## In2Ga2AlAs5 in #119, under biaxial strain of -0.8% in the (001) plane
r²SCANh+SOC results
volume per atom: 24.6 Å3/atom

## NaGaAs in #12
rSCAN results
volume per atom: 23.3 Å3/atom

## Hf4RuAl in #97
rVV10 results
volume per atom: 20.0 Å3/atom

## CuAgAl2Se2Te2 in P1
TM results
volume per atom: 25.3 Å3/atom

## CoPtF6 in R-3, +1.6% biaxial strain in the (10-10) plane
HSE06 results
volume per atom: 13.3 Å3/atom
observed: unstrained CoPtF6 (R-3): volume 12.46 Å³/atom (diffraction)

## LiVF6 in C2/m, -2.4% uniaxial strain along [001]
PBEsol results
volume per atom: 13.2 Å3/atom

## Cu2As in #225
PET-OMAD-S (machine-learned potential) results
volume per atom: 14.8 Å3/atom
observed: Cu2As (P4/nmm): volume 14.21 Å³/atom (diffraction)

## Cd3HgS4 in P-43m
AM05 results
volume per atom: 25.4 Å3/atom

## ZrSe2 in #166
HSE06+D3 results
volume per atom: 26.7 Å3/atom

## TiMoPt6 in #123
r2SCAN results
volume per atom: 15.3 Å3/atom

## BSe in #166, at a pressure of 1 GPa
r²SCAN+D3(BJ) results
volume per atom: 15.7 Å3/atom

## Ag2UO4 in #139
r²SCAN+D3(BJ) results
volume per atom: 15.2 Å3/atom

## Ruddlesden-Popper Sr2TiO4
rigid-ion Morse (force field) results
volume per atom: 13.8 Å3/atom
observed: volume 13.58 Å³/atom (diffraction)

## Sc2IrAg in P4/mmm
MACE-MPA-0 (machine-learned potential) results
volume per atom: 18.1 Å3/atom

## Zr4HfRu in #123
TM results
volume per atom: 20.7 Å3/atom

## HfZrS2Se2 in #1
PET-OMAD-S+D3(BJ) (machine-learned potential) results
volume per atom: 21.4 Å3/atom